DFT results

Y6Zn3Al2Ga [Immm] by SG4 -> density of states within about 0.4 eV of the Fermi level 0.627 states/eV per atom, energy of mixing from Y2ZnAl and Y2ZnGa in the Fm-3m structure -1.099 meV/atom
Sr2BN2H [R-3m] by DFT-PBEsol (remark: doubtful) -> hole mass (harmonic mean over directions) 4.174 m_e
GaCuO2 [C2/m] by hybrid DFT (HSE06) -> calculated band gap 2.42 eV; vs measured: GaCuO2 (delafossite): optical gap = 3.6 eV (direct absorption edge)
MgZnO2 [R3m] by DD-RSH-CAM -> calculated band gap 5.01 eV; vs measured: MgZnO2 (alloy, P63mc): band gap = 4.5 eV (film)
PbGe8Si3 [P3m1], +1.5% shear strain between [1-100] and [11-20] by DFT (r2SCAN) (remark: without LO-TO splitting) -> highest zone-center phonon 390 cm⁻¹
Al3BN2Sb2 [Cm] by DFT (LDA) -> volume 15.5 Å³ per atom
Al3B2N4Sb [R3m] by DFT-PBEsol -> volume 11.0 Å³ per atom
NbMoS3Se [P3m1], -1.5% uniaxial strain along [11-20] by SCAN+rVV10 -> volume 19.2 Å³ per atom